First-principles data

Q: What does r²SCAN give for GaMoO₄ (C2/m)?
A: The heat of formation is -2.02 eV atom⁻¹.

Task: estimate the r²SCAN result for KLiGeAs2 (I-4m2).
Answer: heat of formation -0.49 eV atom⁻¹

Q: What does PBEsol give for TlTaO3 (Fd-3m)?
A: The calculated VBM–CBM gap is 0.30 eV.

Q: What does r²SCAN give for Ba₂CuPaO₆ (Fm3̄m)?
A: The V/N is 14.6 Å^3/atom.

Q: What does r2SCAN+rVV10 give for Hf₂ZrGe₃Sb₂Te (P4/nmm)?
A: The D_calc is 9.19 g/cc, the energy relative to competing phases is 17 meV per atom, the cohesion energy is 5.07 eV atom⁻¹ and the density of states at the Fermi level is 0.33 per eV per atom.

Task: estimate the r²SCAN result for NaTi₂W₂N₅ (R3̄m).
Answer: incompressibility 243 GPa

Task: estimate the r²SCAN result for the (110) surface of CdPdIn2Te4 (I-42m).
Answer: surface energy γ 0.27 J m⁻²

Task: estimate the a fit to the RPA's screening (on r2SCAN's bands) result for beta-Y₂Si₂O₇.
Answer: screening wavenumber 1.42 Å⁻¹

Q: What does r2SCANh give for Zn₇In₅N₈ (P3m1)?
A: The calculated smallest direct gap is 0.34 eV, the D_calc is 6.08 g/cc and the energy relative to competing phases is 55 meV per atom.

Q: What does r²SCAN give for Ba₂Ca₃B₂C₃N₄ (Fmmm)?
A: The calculated VBM–CBM gap is 0.74 eV.

Task: estimate the r2SCAN+rVV10 result for Rb₆In₂NHS₅ (P1).
Answer: heat of formation -1.05 eV atom⁻¹

Q: What does r²SCAN give for Nb₂MoO₈ (P1)?
A: The G is 56 GPa and the elastic modulus (E) is 147 GPa.

Task: estimate the HSE06 result for Na₅TlCo₂Hf₂V₆O₂₄ (C2/c).
Answer: calculated smallest direct gap 3.05 eV

Task: estimate the r²SCAN result for the (010) surface of TlNbO3 (Amm2).
Answer: surface energy γ 0.53 J m⁻²

Task: estimate the r²SCAN result for YAl₄N₅ (R3m).
Answer: magnetization M 0.00 Bohr magnetons per atom

Task: estimate the r²SCAN result for the (101̄0) face of Al₂C (P6₃/mmc).
Answer: surface energy γ 1.27 J m⁻²

Task: estimate the r²SCAN result for AgCuCdInS4 (I-4).
Answer: D_calc 4.83 g/cc, energy relative to competing phases 56 meV per atom, cohesion energy 3.26 eV atom⁻¹ and density of states at the Fermi level 0.62 per eV per atom

Q: What does RPBE give for the (110) surface of Cu3As (I-43d)?
A: The RPBE-calculated oxygen adsorption energy ΔE_O* is 1.44 eV.

Task: estimate the G₀W₀@r2SCAN result for InAlP2 (I-42d) (start: r²SCAN).
Answer: G0W0-corrected r2SCAN minimum direct band gap 2.52 eV and minimum direct gap minus fundamental gap from G0W0 on top of r2SCAN 0.00 eV
Experiment gives In0.5Al0.5P (zincblende random alloy, F-43m) a smallest direct gap of 2.6 eV (film, low-temperature optical absorption).

Task: estimate the HSE06 result for Ba₅Sn₂O₉ (I4/mmm).
Answer: calculated VBM–CBM gap 4.10 eV

Task: estimate the r²SCAN result for Ag₇MnO₁₂ (F4̄3m).
Answer: G 39 GPa and elastic modulus (E) 107 GPa

Q: What does r2SCAN+U give for β-BiFeO₃ (Pnma)?
A: The incompressibility is 181 GPa.
Experiment gives BiFeO3 (R3c) a bulk modulus of 100 GPa (powder, synchrotron XRD in a diamond anvil cell at room temperature).

Task: estimate the r²SCAN result for PrNiSn2 (Cmcm).
Answer: heat of formation -0.65 eV atom⁻¹

Task: estimate the r²SCAN result for the (101̄1) face of Sc₂BAs₃O₁₂ (P6₃/m).
Answer: VBM depth below vacuum 7.30 eV

Q: What does r²SCAN give for In₃Zr₆N₄ (P6̄m2)?
A: The V/N is 16.4 Å^3/atom.

Q: What does r²SCAN give for Ca₂CuNbO₆ (P2₁/c)?
A: The magnetization M is 0.00 Bohr magnetons per atom.

Task: estimate the r²SCAN result for CsTh₂Te₃ (P3̄m1).
Answer: area-averaged γ of the equilibrium crystal shape (ECS) 0.35 J m⁻², Wulff area ratio A_{hkl}/A_total for the dominant form 82 %, Wulff shape flatness 1.26, elongation of the equilibrium crystal habit 1, ECS sphericity 0.84 and nanoparticle formation energy (size 5 nm) -1.256 eV atom⁻¹

Task: estimate the HSE06 result for ordered CdTe₀.₅Se₀.₂₅S₀.₂₅ (I4̄2m).
Answer: calculated smallest direct gap 1.38 eV and calculated energy gap including spin-orbit interaction 1.14 eV

Task: estimate the r2SCAN+rVV10 result for Na₂Sn(SH)₆ (R3̄).
Answer: calculated VBM–CBM gap 2.57 eV

Q: What does r²SCAN give for Ti₂V₂O₉ (C2/m)?
A: The magnetization M is 0.00 Bohr magnetons per atom.

Q: What does r2SCAN+rVV10 give for ThZr2 (P6/mmm)?
A: The D_calc is 8.63 g/cc, the energy relative to competing phases is 128 meV per atom, the cohesion energy is 5.98 eV atom⁻¹ and the density of states at the Fermi level is 0.83 per eV per atom.

Task: estimate the r²SCAN result for the (110) face of TiCo₆Al (Fm3̄m).
Answer: WF 4.43 eV